Computed values

## Mn2GeO5 [P-1]
r2SCAN+U+rVV10 results
computed lowest direct bandgap: 0.64 eV

## HfMgY2S6 [P21/c, monoclinic]
HSE06 results
computed lowest direct bandgap: 3.15 eV

## enargite-type copper thiophosphate
HSE06 results
computed lowest direct bandgap: 2.37 eV

## ReSeI [I-4m2, tetragonal]
HSE06 results
computed lowest direct bandgap: 0.91 eV

## NaMg2Cd2P3 [R-3m]
PBEsol results
computed lowest direct bandgap: 0.21 eV

## Cs2LiInF6 [R-3m]
HSE06 results
computed lowest direct bandgap: 7.79 eV

## double perovskite Ti2MnCaO6 [P42mc, tetragonal]
r2SCAN+U results
computed lowest direct bandgap: 1.98 eV

## Au2BaO4 [I41/a, tetragonal]
HSE06 results
computed lowest direct bandgap: 3.16 eV

## SiCNCl3 [R3m, rhombohedral]
HSE06 results
computed lowest direct bandgap: 7.05 eV

## MnMgLa2O6 [P21/c, monoclinic]
r2SCAN results
computed lowest direct bandgap: 3.00 eV

## ZnLi6ON2 [R-3m, rhombohedral]
HSE06 results
computed lowest direct bandgap: 3.16 eV
calculated density: 2.63 g/cm3
decomposition energy ΔEd (compound minus competing phases): -5 meV per atom

## Cs3LiSn4 [P21]
HSE06 results
computed lowest direct bandgap: 1.55 eV

## K2PdC2 [P-3m1]
HSE06 results
computed lowest direct bandgap: 2.29 eV
experimental value: smallest direct gap = 2.55 eV (powder, diffuse reflectance)

## 3R-copper gallium oxide
r2SCANh results
computed lowest direct bandgap: 3.35 eV
calculated density: 6.34 g/cm3
decomposition energy ΔEd (compound minus competing phases): -20 meV per atom
experimental value: density = 6.034 g/cm³ (X-ray); CuGaO2 (Pna21): optical gap = 1.47 eV (at an unstated temperature, by diffuse reflectance, on a powder)

## La2CI2 [P-3m1, trigonal]
PBE results
computed lowest direct bandgap: 0.88 eV

## Cs3TaS4 [I-43m]
HSE06 results
computed lowest direct bandgap: 3.68 eV
calculated density: 3.83 g/cm3
decomposition energy ΔEd (compound minus competing phases): 59 meV per atom

## Be3OC2N4 [P3m1, trigonal]
r2SCAN results
computed lowest direct bandgap: 4.22 eV

## TaI3Br [C2/m, monoclinic]
HSE06 results
computed lowest direct bandgap: 1.18 eV
computed Eg^SOC: 0.97 eV

## K3AgO2 [P42/mcm]
HSE06 results
computed lowest direct bandgap: 2.95 eV

## B6O [R-3m]
HSE06 results
computed lowest direct bandgap: 2.81 eV

## FeNa2IO6 [P21/c, monoclinic]
HSE06 results
computed lowest direct bandgap: 3.31 eV
calculated density: 4.95 g/cm3

## MnOF2 [Cmc21, orthorhombic]
r2SCAN+rVV10 results
computed lowest direct bandgap: 1.96 eV

## BaGeTeO6 [P312, trigonal]
r2SCANh results
computed lowest direct bandgap: 5.11 eV
computed Eg^SOC: 4.95 eV
calculated density: 5.50 g/cm3
decomposition energy ΔEd (compound minus competing phases): -54 meV per atom

## FeAl2S4 [P-3m1]
HSE06 results
computed lowest direct bandgap: 2.40 eV

## LaPb2CsF8 [P-3m1, trigonal]
HSE06 results
computed lowest direct bandgap: 6.10 eV
calculated density: 5.83 g/cm3
decomposition energy ΔEd (compound minus competing phases): 40 meV per atom

## 3R-molybdenum ditelluride
HSE06 results
computed lowest direct bandgap: 1.47 eV
experimental value: MoTe2 (P63/mmc): smallest direct gap = 1.06 eV (roughly, as the A exciton's energy, at an unstated temperature, by spectroscopic ellipsometry, on exfoliated multilayer flakes)

## CsCl-type cesium auride [Pm-3m, cubic]
HSEsol results
computed lowest direct bandgap: 1.67 eV
computed Eg^SOC: 1.02 eV
calculated density: 7.28 g/cm3
decomposition energy ΔEd (compound minus competing phases): 36 meV per atom
experimental value: band gap = 2.5 eV, density = 7.065 g/cm³ (CsCl type)

## TlLiAs2O6 [P-3, trigonal]
r2SCAN+rVV10 results
computed lowest direct bandgap: 3.45 eV

## BiPaO4 [I41/amd]
HSE06 results
computed lowest direct bandgap: 3.70 eV

## tetragonal thallium indium ditelluride [I4/mcm, tetragonal]
HSE06 results
computed lowest direct bandgap: 1.10 eV

## chromium(II) chloride [P4/mbm, tetragonal]
r2SCAN results
computed lowest direct bandgap: 2.30 eV

## LiBeN [Pnma]
HSE06 results
computed lowest direct bandgap: 4.11 eV
calculated density: 2.43 g/cm3
decomposition energy ΔEd (compound minus competing phases): 88 meV per atom